Benchmark for YbCu2Si2 (I4/mmm)

### Debye temperature
| source | value | notes |
|---|---|---|
| lab | 334 K | calorimetric, from T^3 term at 10-14 K, includes 4f electronic contribution, low-temperature specific heat |
| r²SCAN | 396 K | calculated |

### Band gap
| source | value | notes |
|---|---|---|
| lab | 0 eV | a metal, no gap |
| r2SCAN+SOC | 0.00 eV | calculated |
| r2SCAN+rVV10 | 0.00 eV | calculated |
| PBEsol | 0.00 eV | calculated |
| HISS | 0.00 eV | calculated |
| HSE06 | 0.00 eV | calculated |
| r²SCAN | 0.00 eV | calculated |

### Bulk modulus
| source | value | notes |
|---|---|---|
| lab | 168 GPa | - |
| r²SCAN | 111 GPa | calculated |

### Lattice constant c
| source | value | notes |
|---|---|---|
| lab | 9.987 Å | ThCr2Si2 type, powder, 300 K, X-ray diffraction |
| r²SCAN | 9.882 Å | calculated |

### Lattice constant a
| source | value | notes |
|---|---|---|
| lab | 3.923 Å | ThCr2Si2 type, powder, 300 K, X-ray diffraction |
| r²SCAN | 3.96 Å | calculated |